Compound, Space group, Case, Method, Remark, Result, observed
Zn3Cd3S4Se2, P3m1, "-3% biaxial strain in the (0001) plane, other dimensions held", GGA-PBE, -, calculated E_g 0.67 eV, -
GaLi2Sr, R-3m, -, PET-OMat-S (machine-learned potential), -, modulus of rigidity (Hill average) 8.53 GPa; E_VRH 22.43 GPa; elastic constant C11 46.04 GPa; elastic constant C12 23.77 GPa; elastic constant C13 5.78 GPa; elastic constant C33 29.86 GPa, -
Ti2CSn MAX phase, P63/mmc, +2.25% shear strain between [11-20] and [1-100], GGA-PBEsol, "doubtful: the k-mesh, or the interpolation on it, may be too coarse", N(E) within ~0.2 eV of E_F 0.474 states/eV per atom, -
ZnMg2O3, P-3m1, -, r²SCAN, -, electron effective mass 0.38 mₑ, -
cubic AlLaO3, -, -, GW (G0W0@PBE), -, calculated direct band gap 4.846 eV, "AlLaO3 (R-3c): band gap 5.6 eV (single crystal, optical measurement)"
TaLaMg2O6, R-3, -2% biaxial strain in the (0001) plane, GGA-PBEsol, -, strain energy E_s 10.94 meV per atom; avg. in-plane stress (+ = tension) -6.726 GPa, -
SnO, Pmn21, at 1 GPa, HSE06, -, calculated direct band gap 2.672 eV, SnO (P4/nmm) at ambient pressure: smallest direct gap 2.27 eV
Ga6Co7Mn2La3, Cmmm, -, GGA-PBE, -, largest local spin magnetic moment μ_spin 2.830 μ_B, -
GaInS3, R-3, -, r²SCAN+D3(BJ), -, volume per atom 19.9 Å³ per atom, -
WMnS2Se2, P3m1, -, rev-vdW-DF2, -, formation energy from the elements -0.62 eV per atom, -
GeIn2Te4, -, sheet, GGA-PBEsol, -, work function φ 5.13 eV, -
ZrTiCo4Si4, C2/m, -, MACE-MPA-0 (machine-learned potential), -, compression modulus 188 GPa, -